Simulation summary

According to GGA-PBE, ZrGeSiS$_6$ (P2) has a mean atomic volume of 33.2 Å³/atom.
According to PBEsol+U, Li2MnF6 (P-31c) (+4.5% uniaxial strain along [0001], other dimensions held) has a magnetic moment per atom of 0.33 μB/atom.
According to PBEsol+D3, wurtzite AlN (P63mc) has a mean atomic volume of 10.4 Å³/atom. In experiments on it, the volume is 10.43 Å³/atom (diffraction).
At the GGA-PBEsol level, HfWC2 (P4/mmm) shows an elastic tensor component C$_{13}$ of 116.2 GPa, an elastic tensor component C$_{33}$ of 754.4 GPa, an elastic tensor component C$_{44}$ of 182.4 GPa, a Poisson's ratio (Hill) of 0.229, a speed of sound (longitudinal, polycrystalline) of 6.460 km s⁻¹ and an aggregate shear-wave velocity V$_S$ of 3.831 km s⁻¹.